DFT-PBEsol predicts that Zr3P4 [#220] has a formation energy of -1.21 eV/atom. DFT-PBEsol gives Al3GaN3As [#156] a formation energy of -0.72 eV/atom. optB88-vdW predicts that C5H14ClN3 [P21/c] (at 4 GPa) has a volume of 7.2 Å³/atom. Experimentally, C5H14ClN3 (P21/c) at ambient pressure has a volume of 8.96 Å³/atom (143 K, diffraction). PET-OMat-S+D3(BJ) (machine-learned potential) gives C10H20MgO12 [#2] (P = 1 GPa) a lowest optical phonon at the zone centre (negative if imaginary) of 66.39 cm⁻¹. hybrid DFT (HSE06) predicts that BiBa5AsO2 [#8] (at the lattice parameters of Ba5BiSbO2) has a mean electron effective mass of 0.20 m_e. hybrid DFT (HSE06) predicts that SnZrSi2O8 [#82] ((001) plane strained biaxially by +3%) has a calculated smallest direct gap of 4.419 eV and a median energy of the optical transitions of 11.03 eV. r2SCAN+D3(BJ) predicts that C3H5N3O8 [Cmc21] (-1% biaxial strain in the (001) plane) has a lattice constant a of 13.84 Å, a lattice constant b of 9.357 Å, a lattice constant c of 5.766 Å, a density of 1.878 g/cm³, a mean distance to the nearest neighbour of 1.178 Å and a shortest distance from C to its first shell of neighbours of 1.087 Å. When C3H5N3O8 (Cmc21) is measured, a = 14.046, b = 9.607, c = 5.903 Å (293 K, diffraction, on the paper's own axes). HSEsol gives SnTi2BaO6 [#123] a calculated smallest direct gap of 2.540 eV and a median energy of the optical transitions of 6.471 eV. DFT-PBEsol predicts that Y2S2Se [#5] has a volume of 26.4 Å³/atom. DFT-PBEsol predicts that plutonium(III) oxysulfide [#164] (uniaxial strain ∥ [0001]: +2.4%) has a net magnetic moment of 2.00 μB/atom. rVV10 gives Bi4GaSe7 [#164] a calculated band gap of 0.00 eV. DFT (r2SCAN) predicts that Sn2Co2Au [#51] has a formation energy of 0.03 eV/atom. SevenNet-l3i5 (machine-learned potential) gives TlBa2O3F [#129] a formation energy of -2.21 eV/atom. DFT (LDA) gives hexagonal Ge2Bi2Te5 [#164] ((0001) plane strained biaxially by -2.4%) a volume of 29.0 Å³/atom. r2SCAN+rVV10 gives germanium(II) sulfide [#11] a density of 4.209 g/cm³, a mean distance to the nearest neighbour of 2.435 Å, a lattice constant a of 4.344 Å, a lattice constant b of 3.634 Å, a lattice constant c of 5.615 Å and a β of the conventional cell of 111.2 °. When GeS (amorphous) is measured, the density is 3.31 g/cm³. DFT (LDA) gives Sn3As4 [P-43m] (at 2 GPa) a mean electron effective mass of 0.24 m_e.